First-principles data

When RbK5Cl6 [C2/m] (+0.75% biaxial strain in the (100) plane) is calculated with PBE+D3, the volume per atom is 34.0 Å³ per atom.
We ran HSE06@PBE on hexagonal BGaS2 [P-6m2] (+2.4% equibiaxial strain in (0001), other strain components zero) and found that its calculated VBM–CBM gap is 2.33 eV.
When NaVCr3O8 [Cm] is calculated with PBE+U, the lattice parameter along the a axis is 12.07 Å, the lattice parameter b is 3.905 Å, the lattice constant c is 6.457 Å and the ∠(a, c) of the conventional cell is 106.8 °.
When monoclinic Al4AsPSb2 [Cm] is calculated with PBE+D3(BJ), the minimum optical phonon frequency ω_min at the Γ point (imaginary modes negative) is 55.99 cm⁻¹.
We ran PBEsol on orthorhombic CuI2Li [Pmn21] and found that its ρ is 4.693 g/cm^3, its avg. NN distance rNN is 2.617 Å, its lattice parameter along the a axis is 4.283 Å, its lattice parameter b is 7.608 Å, its lattice constant c is 7.042 Å and its ⟨d⟩ from the I site to its 4 NNs is 2.654 Å.
We ran RPBE on D03-ordered triiron aluminide and found that its DOS within ~0.2 eV of EF is 1.006 states/eV per atom, its average vF is 2.555 10⁵ m/s, its degree of spin polarisation around EF is -49.22 % and its largest atomic spin magnetic moment is 2.430 μ_B. In the lab, it shows an ordered moment of 2.2 μB (for Fe, Fe site with eight Fe neighbours).
When cubic BiCuLi [F-43m] is calculated with LDA (VWN), the calculated VBM–CBM gap is 0.00 eV.
When trigonal Mn2Sb2Sc [P-3m1] (-2.4% isotropic strain within the (0001) plane) is calculated with PBEsol, the total magnetic moment per atom is 0.00 μB/atom.
We ran PBEsol on trigonal CMo4N3Ti8 [P-3m1] (at p = 4 GPa) and found that its DOS within ~0.4 eV of EF is 0.849 states/eV per atom.
When hexagonal Al2AsB2N2P [P-6m2] (shear strain of +3.6% between the [11-20] and [0001] directions) is calculated with PBE+D3(BJ) (remark: without LO-TO splitting), the ω_max(Γ) is 1011 cm⁻¹.
When demicheleite-(I) (BiSI) [Pnma] is calculated with PET-OMAD-S+D3(BJ) (machine-learned potential), the volume per atom is 27.2 Å³ per atom. When BiSI (Pnma) is measured, the volume is 29.62 Å³/atom (diffraction).
When perovskite CdVO3 [Pnma] is calculated with r²SCAN, the DOS within ~0.4 eV of EF is 0.269 states/eV per atom, the degree of spin polarisation around EF is 98.98 %, the largest atomic spin magnetic moment is 1.047 μ_B and the E − E(Cmcm) is 7.42 meV/atom.